* EuZn2Ge2 (No. 129): r2SCAN (remark: without LO-TO splitting) maximum zone-center phonon frequency (no LO-TO splitting) 244 cm⁻¹
* LaYO2Se (P21/m), at 300 K: r2SCAN κL,a 3.6 W/(m·K), phonon thermal conductivity along b 8.5 W/(m·K), κL along c 5.2 W/(m·K)
* Gd2ZnTiO6 (P21/c): r2SCAN (remark: without LO-TO splitting) maximum zone-center phonon frequency (no LO-TO splitting) 689 cm⁻¹
* Cs2NaFeF6 (No. 225), at 300 K: r2SCAN+U heat-carrier mean free path (median) 23 nm, median group velocity of heat-carrying phonons 2.1 km/s, median τ of heat-carrying phonons 8.0 ps
* ZnSnGe2O6 (No. 15): r2SCAN square root of the a-axis mean-square displacement of Zn at 298 K 0.117 Å, Zn rms displacement from equilibrium along b, ⟨u_b²⟩^(1/2), at 298 K 0.155 Å, 298 K rms displacement ⟨u_c²⟩^(1/2) of zinc atoms 0.083 Å, square root of the a-axis mean-square displacement of Sn at 298 K 0.119 Å, Sn rms displacement from equilibrium along b, ⟨u_b²⟩^(1/2), at 298 K 0.101 Å, 298 K rms displacement ⟨u_c²⟩^(1/2) of tin atoms 0.102 Å
* SrAg2O2 (No. 141), positive charge carriers (holes): r2SCAN + SOC thermoelectric power at 300 K and a carrier density of 1e+18 cm⁻³ 602 μV/K, thermoelectric power at 300 K and a carrier density of 1e+19 cm⁻³ 404 μV/K, thermoelectric power at 300 K and a carrier density of 1e+20 cm⁻³ 216 μV/K, thermoelectric power at 300 K and a carrier density of 1e+21 cm⁻³ 73 μV/K
* La3AlO6 (No. 36), at 300 K: r2SCAN cubic-to-harmonic force ratio in percent at classical thermal displacements 16, percentage contribution of four-phonon processes to the scattering of heat-carrying phonons 7, percentage contribution of tunneling to thermal conductivity 12
* Ca2ScAlSe5 (No. 36): r2SCAN largest ωLO among the polar modes 440 cm⁻¹
* MoO3 (No. 63): HSE06 + SOC Seebeck coefficient at zero doping and T = 600 K -658 μV/K, Seebeck coefficient at zero doping and T = 900 K -451 μV/K
* Ag2CdSiSeS3 (No. 8): r2SCAN + SOC (remark: The undoped crystal's own electrons and holes change the coefficient by 10 μV/K or more up to 10¹⁸ per cm³ at 900 K, and the second set's often at heavier doping and lower temperature too. Those values hang on the gap, and on giving electrons and holes the same relaxation time. r2SCAN usually makes a gap too narrow. HSE06 gives these bands a gap of 1.85 eV) σ/τ at zero doping and T = 900 K 0.0045 ×10¹⁸ per Ω m s
* BaCaSbF7 (P21/c): r2SCAN ΔEf -3.50 eV atom⁻¹
* AgGeF5 (C2/c): r2SCAN computed smallest direct gap 2.86 eV
* Ba2Mn2OSe2F2 (I4/mmm): r2SCAN average on-site IFC (Ba) 101 N/m, average on-site IFC (Mn) 78 N/m, average on-site IFC (O) 98 N/m, average on-site IFC (Se) 79 N/m, average on-site IFC (F) 63 N/m
* GaAlO3 (No. 155), positive charge carriers (holes): HSE06 + SOC thermoelectric power at 300 K and a carrier density of 1e+18 cm⁻³ 730 μV/K, thermoelectric power at 300 K and a carrier density of 1e+19 cm⁻³ 532 μV/K, thermoelectric power at 300 K and a carrier density of 1e+20 cm⁻³ 336 μV/K, thermoelectric power at 300 K and a carrier density of 1e+21 cm⁻³ 156 μV/K
* AgCd2AlO4 (No. 121): r2SCAN + SOC (remark: The undoped crystal's own electrons and holes change the coefficient by 10 μV/K or more up to 10¹⁸ per cm³ at 300 K, up to 10²⁰ at 600 K and up to 10²⁰ at 900 K, and the second set's often at heavier doping and lower temperature too. Those values, of which some even have their sign reversed, hang on the gap, and on giving electrons and holes the same relaxation time. r2SCAN usually makes a gap too narrow. HSE06 gives these bands a gap of 1.34 eV) ni(300 K) 2.5e+17 cm^-3, ni(600 K) 7.6e+18 cm^-3, ni(900 K) 2.8e+19 cm^-3
* Ag2Mn(BO3)2 (No. 148): r2SCAN+U Ag root mean square displacement (1D RMSD) at 0 K 0.044 Å, Mn root mean square displacement (1D RMSD) at 0 K 0.036 Å, B root mean square displacement (1D RMSD) at 0 K 0.052 Å, O root mean square displacement (1D RMSD) at 0 K 0.056 Å
* X1-Nd2SiO5, at 300 K: r2SCAN phonon thermal conductivity (κph) 3.3 W/(m·K), phonon thermal conductivity of the isotopically pure crystal 3.4 W/(m·K), lattice thermal conductivity including grain-boundary scattering (100 nm grains) 2.5 W/(m·K), lattice component of thermal diffusivity 1.5 mm²/s, constant-volume heat capacity 2.21 MJ/(m³ K), heat-capacity-weighted anharmonic linewidth-to-frequency ratio in percent 2.4 [observed: thermal conductivity 2.26 W/(m K) (polycrystal, 295 K, hot disk)]
* NiSO4 (No. 11), at 300 K: r2SCAN+U+rVV10 a-axis lattice thermal conductivity of a single 100 nm grain 7.2 W/(m·K), b-axis lattice thermal conductivity of a single 100 nm grain 4.9 W/(m·K), single-grain lattice thermal conductivity κl (c axis, 100 nm grain) 1.5 W/(m·K)
* PbMn(SO4)2 (P43212): r2SCAN+U and HSE06 longitudinal e_max 0.00 C/m², longitudinal piezoelectric d constant maximised over direction 0.0 pC/N, largest piezoelectric shear constant d 3.4 pC/N, abs(dh) 0.0 pC/N, largest longitudinal piezoelectric voltage constant 0.0 mV m/N, maximum piezoelectric coupling k² for the thickness mode 0.0 %
* Cu2ScCrO4 (No. 164), at 300 K: r2SCAN+U frequency at 50% cumulative lattice thermal conductivity for 100 nm grains 145 cm⁻¹, frequency at 90% cumulative lattice thermal conductivity for 100 nm grains 306 cm⁻¹
* MgZn2O3 (No. 44), at 600 K: r2SCAN heat-carrier mean free path (median) 46 nm, median group velocity of heat-carrying phonons 3.5 km/s, median τ of heat-carrying phonons 12 ps
* Ni2PdTiO6 (No. 146): r2SCAN+U and HSE06 longitudinal e_max 1.54 C/m², longitudinal piezoelectric d constant maximised over direction 6.5 pC/N, largest piezoelectric shear constant d 12.6 pC/N, abs(dh) 3.3 pC/N, largest longitudinal piezoelectric voltage constant 29.2 mV m/N, maximum piezoelectric coupling k² for the thickness mode 3.1 %
* MnPS3 (No. 148), at 300 K: r2SCAN+rVV10 phonon thermal conductivity (κph) 4.7 W/(m·K), phonon thermal conductivity of the isotopically pure crystal 4.7 W/(m·K), lattice thermal conductivity including grain-boundary scattering (100 nm grains) 3.0 W/(m·K), lattice component of thermal diffusivity 2.7 mm²/s, constant-volume heat capacity 1.75 MJ/(m³ K), heat-capacity-weighted anharmonic linewidth-to-frequency ratio in percent 2.0 [observed: MnPS3 (C2/m): thermal conductivity 1.1 W/(m K) (single crystal, along c, 300 K, time-resolved magneto-optical Kerr effect)]
* CaFe2O4 (No. 63), at 300 K: r2SCAN+U phonon frequency below which 50% of the heat is carried 86 cm⁻¹, phonon frequency below which 90% of the heat is carried 258 cm⁻¹
* La2BiO5 (No. 14): HSE06 + SOC undoped conductivity-to-relaxation-time ratio in the third most conductive principal direction at 300 K 0.049 ×10¹⁸ per Ω m s, undoped conductivity-to-relaxation-time ratio in the third most conductive principal direction at 600 K 0.23 ×10¹⁸ per Ω m s, undoped conductivity-to-relaxation-time ratio in the third most conductive principal direction at 900 K 0.44 ×10¹⁸ per Ω m s
* PbSn3Te4 (No. 221): HSE06 + SOC σ/τ at zero doping and T = 300 K 4.1 ×10¹⁸ per Ω m s, σ/τ at zero doping and T = 600 K 5.5 ×10¹⁸ per Ω m s, σ/τ at zero doping and T = 900 K 8.0 ×10¹⁸ per Ω m s
* Cs2UO2Cl4 (No. 12): r2SCAN+rVV10 and r2SCAN Fröhlich α (holes) 13.4, averaged LO-phonon energy ELO 20 meV
* MgAl2Te2Se2 (No. 5): r2SCAN powder d_eff 14.3 pm/V, maximum second-order NLO coefficient d for co-polarized fundamental and SH waves 21.0 pm/V, Miller's ratio 0.138 pm/V
* Al2BiAs (No. 122), at 300 K: r2SCAN+rVV10 a-axis lattice thermal conductivity of a single 100 nm grain 6.4 W/(m·K), b-axis lattice thermal conductivity of a single 100 nm grain 6.4 W/(m·K), single-grain lattice thermal conductivity κl (c axis, 100 nm grain) 5.3 W/(m·K)
* In2CrF5 (No. 2): r2SCAN+U+rVV10 lattice vibrational free energy at 50 K 41 meV atom⁻¹, lattice vibrational free energy at 100 K 37 meV atom⁻¹, lattice vibrational free energy at 200 K 19 meV atom⁻¹, lattice vibrational free energy at 298 K -10 meV atom⁻¹, lattice vibrational free energy at 600 K -136 meV atom⁻¹, lattice vibrational free energy at 1000 K -362 meV atom⁻¹
* La4N2Te2Se (C2/m): r2SCAN+rVV10 average frequency weighted by the La partial VDOS 120 cm⁻¹, average frequency weighted by the N partial VDOS 403 cm⁻¹, average frequency weighted by the Te partial VDOS 86 cm⁻¹, average frequency weighted by the Se partial VDOS 138 cm⁻¹
* 4H-BaMnO3, at 300 K: r2SCAN+U a-axis lattice thermal conductivity of a single 100 nm grain 4.1 W/(m·K), b-axis lattice thermal conductivity of a single 100 nm grain 4.1 W/(m·K), single-grain lattice thermal conductivity κl (c axis, 100 nm grain) 5.1 W/(m·K)